hexagonal HfPdIn in No. 194 by hybrid DFT (HSE06) (remark: doubtful: it includes the strain energy of another functional's geometry) => enthalpy of formation -0.6 eV atom⁻¹
cubic VMnIn2 in No. 216 by DFT-PBEsol (remark: doubtful) => cell volume per atom 17 Å³ per atom
TaNbCo4Al6 in I4/mmm, -1% biaxial strain in the (100) plane by DFT (r2SCAN) => lowest zone-centre optic mode frequency (negative when imaginary) 125.0 cm^-1
Y2HfP3 in I4/mmm by rMS-RPBEl => cell volume per atom 21 Å³ per atom
monoclinic AuIn in No. 12 by DFT-PBEsol => cell volume per atom 22 Å³ per atom
trigonal SrMg2H6 in No. 162 by DFT (r2SCAN) => conduction-band effective mass 0.51 m_0
AlN in F-43m, +2% biaxial strain in the (001) plane, other dimensions held by HSE03 => theoretical minimum direct band gap 4.904 eV [measured: AlN (F-43m): smallest direct gap = 5.93 eV (film, spectroscopic ellipsometry)]
tetragonal Mg2OS in No. 122 by MACE-MPA-0 (machine-learned potential) => Γ-point frequency of the computational cell's topmost phonon branch 406.2 cm^-1
tetragonal ordered W0.5Mo0.5Pt2 in No. 123, +2.4% uniaxial strain along [001] by hybrid DFT (HSE06) => cell volume per atom 15 Å³ per atom
monoclinic RbNaMgO2 in No. 15, +3% biaxial strain in the (001) plane by DFT (r2SCAN) (remark: without LO-TO splitting) => top zone-centre optical mode 543 cm^-1
cubic CuInGe in No. 216 by DFT (r2SCAN) => enthalpy of formation 0.2 eV atom⁻¹
cubic NiGaAl in No. 216 by SevenNet-0 (machine-learned potential) => compression modulus 115 GPa
B1 ZrC by HSEsol (remark: without LO-TO splitting) => top zone-centre optical mode 423 cm^-1 [measured: zone-centre TO phonon = 13 THz (zone-centre optical mode, TO and LO not distinguished)]
monoclinic Li3AsSe3S in No. 8 by hybrid DFT (HSE06) => theoretical band-gap energy 2.6 eV
cubic LiVCoAl in No. 216, +2.4% biaxial strain in the (001) plane by vdW-DF-cx => cell volume per atom 12 Å³ per atom
rhombohedral Te in No. 148 by DFT-PBEsol (remark: doubtful: it relaxed to a cell whose proportions differ from the given one's by over 8%; without LO-TO splitting) => top zone-centre optical mode 124 cm^-1 [measured: Te (trigonal, P3121): highest zone-centre phonon = 140 cm⁻¹ (300 K, Raman scattering)]
monoclinic AgAuNi10 in No. 12 by DFT-PBEsol => density ρ 10.76 g/cm³, average nearest-neighbor distance 2.459 Å, a-axis length 7.170 Å, unit cell dimension b 7.167 Å, length of lattice vector c 5.647 Å, conventional unit-cell parameter β 108.5 °
rhombohedral CsNaLiSb in No. 160 by PET-OMAD-S+D3(BJ) (machine-learned potential) => cell volume per atom 34 Å³ per atom
Z-phase TaCrN in P4/nmm, +1% biaxial strain in the (100) plane by hybrid DFT (HSE06) => DOS within ~0.2 eV of E_F 0.271 states/eV per atom, E_strain 4.322 meV per atom, direction-averaged in-plane stress σ_ip (positive for tension) 6.146 GPa
monoclinic Cs2ScBiTe4 in No. 10 by DFT-PBEsol => average ε_∞ 9.671, mean long-wavelength refractive index 3.110
K2EuCdBiSb in I212121 by hybrid DFT (HSE06) (remark: doubtful) => theoretical band-gap energy 0.7 eV
monoclinic Mg2Cd2HgSeTe4 in No. 8, -2% biaxial strain in the (010) plane by DFT (r2SCAN) => cell volume per atom 33 Å³ per atom
trigonal ScTlSnBr6 in No. 149, -0.75% uniaxial strain along [1-100] by SevenNet-l3i5 (machine-learned potential) => E_strain 0.054 meV per atom, uniaxial tensile stress (negative in compression) -0.058 GPa
tetragonal SrAlAgSn2 in No. 119 by hybrid DFT (HSE06) => DOS within ~0.2 eV of E_F 0.237 states/eV per atom